{"compound": "Hf2TaNbSi2", "space_group": "Immm", "method": "PBEsol+DMFT", "largest lasting moment of a d shell in the paramagnet [μB]": 0.000, "largest instantaneous moment of a d shell [μB]": 1.691, "mass enhancement of the quasiparticles": 1.022}
{"compound": "Ag₅Li", "space_group": "Pmmm, orthorhombic", "method": "r2SCAN", "density of states within about 0.2 eV of the Fermi level [states/eV per atom]": 0.257}
{"compound": "Y₇ScO₄", "space_group": "C2, monoclinic", "method": "MACE-MPA-0 (machine-learned potential)", "bulk modulus [GPa]": 84}
{"compound": "Na₂MgCl₄", "space_group": "Cmmm, orthorhombic", "method": "DD-RSH-CAM", "computed smallest direct gap [eV]": 9.055}
{"compound": "Ag2SnSeTe2", "space_group": "Cmc21", "method": "r2SCAN+D3(BJ)", "computed band gap [eV]": 0.16}
{"compound": "PtS", "space_group": "P4₂/m, tetragonal", "system": "ε_biax = -0.75% in the (001) plane", "lab value": "unstrained PtS (tetragonal, B17, P42/mmc): optical gap 0.8 eV (polycrystal)", "method": "GFN1-xTB (tight binding)", "computed smallest direct gap [eV]": 0.380}
{"compound": "Ti₃S₂Se₄", "space_group": "P3̄m1, trigonal", "method": "r2SCAN+D3(BJ)", "lowest optical phonon at the zone centre (negative if imaginary) [cm⁻¹]": 25.60}
{"compound": "MgTlBiCl₆", "space_group": "P312, trigonal", "method": "r2SCAN", "computed smallest direct gap [eV]": 4.006}
{"compound": "La₂IrTe", "space_group": "R3̄m, rhombohedral", "method": "BEEF-vdW", "density of states within about 0.2 eV of the Fermi level [states/eV per atom]": 0.694, "mean Fermi velocity [10⁵ m/s]": 3.855, "shear modulus (Hill average) [GPa]": 27.29, "Young's modulus (Hill average) [GPa]": 71.15, "elastic constant C11 [GPa]": 95.38, "elastic constant C12 [GPa]": 38.39}
{"compound": "Hf2Zr2C", "space_group": "P-3m1", "method": "SevenNet-l3i5 (machine-learned potential)", "volume [Å³ per atom]": 19.5}
{"compound": "Ga₂Al₂P₃Sb", "space_group": "Cmm2, orthorhombic", "method": "LDA", "longitudinal speed of sound in a polycrystal [km/s]": 5.981, "transverse speed of sound in a polycrystal [km/s]": 3.432, "elastic Debye temperature [K]": 406.7}
{"compound": "rutile GeO₂", "system": "under uniaxial strain of +1% in the [110] direction", "lab value": "unstrained GeO2 (P42/mnm): volume 9.22 Å³/atom (diffraction)", "method": "PBEsol", "volume [Å³ per atom]": 9.5}
{"compound": "RbK₂LaBr₆", "space_group": "R3, rhombohedral", "method": "MS0", "formation energy [eV per atom]": -2.09}
{"compound": "SrAgF₄", "space_group": "I4/mcm, tetragonal", "method": "PET-MAD-S 1.6 (machine-learned potential)", "lowest optical phonon at the zone centre (negative if imaginary) [cm⁻¹]": 89.30}
{"compound": "LuScTa₂O₈", "space_group": "C2, monoclinic", "system": "cell parameters taken from YLuTa₂O₈", "method": "r2SCAN", "lowest optical phonon at the zone centre (negative if imaginary) [cm⁻¹]": 91.70, "mean electronic relative permittivity": 4.603, "long-wavelength refractive index (mean over directions)": 2.145}
{"compound": "AuAgSn", "space_group": "P4/nmm", "method": "HSEsol", "density of states within about 0.2 eV of the Fermi level [states/eV per atom]": 0.280}
{"compound": "La2Co4Sb3As", "space_group": "Amm2", "method": "PBEsol+SOC", "density of states within about 0.2 eV of the Fermi level [states/eV per atom]": 0.687, "largest spin moment on one atom [μB]": 0.843, "largest orbital moment on one atom, in size [μB]": 0.075}
{"compound": "La₄O₂Te₃S", "space_group": "Cm, monoclinic", "method": "PBEsol", "longitudinal speed of sound in a polycrystal [km/s]": 3.851, "transverse speed of sound in a polycrystal [km/s]": 1.843, "elastic Debye temperature [K]": 208.5}
{"compound": "Fr₂CsRbPt₂H₄", "space_group": "Amm2, orthorhombic", "method": "HISS", "transverse speed of sound in a polycrystal [km/s]": 0.903, "elastic Debye temperature [K]": 101.0}
{"compound": "Ti₆N", "space_group": "P3̄1m, trigonal", "system": "ε_biax = +1.5% in the (0001) plane", "method": "GFN1-xTB (tight binding)", "remark": "without LO-TO splitting", "highest zone-center phonon frequency [cm⁻¹]": 323}
{"compound": "Nb₂Ga", "space_group": "I4/mmm, tetragonal", "method": "HSE06", "volume [Å³ per atom]": 17.0}
{"compound": "CaMgSn", "space_group": "F4̄3m, cubic", "method": "PBEsol", "formation energy [eV per atom]": -0.49}
{"compound": "RuCu₃Al₄", "space_group": "Cmmm, orthorhombic", "method": "HSE12s+SOC", "density of states within about 0.2 eV of the Fermi level [states/eV per atom]": 0.248}
{"compound": "Pt₆ZnSb", "space_group": "Fm3̄m, cubic", "method": "PBEsol", "density of states within about 0.2 eV of the Fermi level [states/eV per atom]": 0.613, "shear modulus (Hill average) [GPa]": 66.60, "Young's modulus (Hill average) [GPa]": 182.5, "elastic constant C11 [GPa]": 300.7, "elastic constant C12 [GPa]": 200.5, "elastic constant C44 [GPa]": 80.59}
{"compound": "BiSeBr", "space_group": "P2₁/m, monoclinic", "system": "cell parameters taken from BiTeBr", "lab value": "BiSeBr (Pnma): smallest direct gap 1.54 eV (film, room-temperature photoluminescence peak)", "method": "DD-r2SCANH+SOC", "computed smallest direct gap [eV]": 2.093}
{"compound": "Mg₃Hg₃Zn₂O₈", "space_group": "P4mm, tetragonal", "method": "HSE06", "volume [Å³ per atom]": 11.8}
{"compound": "Hg₃ZnS₂Te₂", "space_group": "Pmm2, orthorhombic", "system": "ε_biax = +2.4% in the (001) plane", "method": "BEEF-vdW", "computed band gap [eV]": 0.00}
{"compound": "Ba₂GaNbO₆", "space_group": "Fm3̄m, cubic", "system": "under biaxial strain of +3% in the (111) plane, other dimensions fixed", "method": "CHGNet 0.3.0 (machine-learned potential)", "energy relative to the unstrained cell [meV/atom]": 23.60, "mean in-plane stress, positive in tension [GPa]": 8.578}
{"compound": "AgAlO2", "space_group": "Pna21", "system": "-3.6% biaxial strain in the (001) plane", "lab value": "unstrained AgAlO2 (Pna21): volume 12.73 Å³/atom (diffraction)", "method": "PET-OMat-S (machine-learned potential)", "volume [Å³ per atom]": 12.7}
{"compound": "TiAl₇", "space_group": "Fm3̄m, cubic", "method": "WC", "density of states within about 0.2 eV of the Fermi level [states/eV per atom]": 0.653}
{"compound": "Pd₂Cl₅F₃", "space_group": "Cm, monoclinic", "method": "PBEsol", "formation energy [eV per atom]": -0.66}
{"compound": "zinc-blende LiI", "lab value": "LiI (Fm-3m): volume 27.00 Å³/atom (diffraction)", "method": "PBEsol+SOC", "volume [Å³ per atom]": 31.8}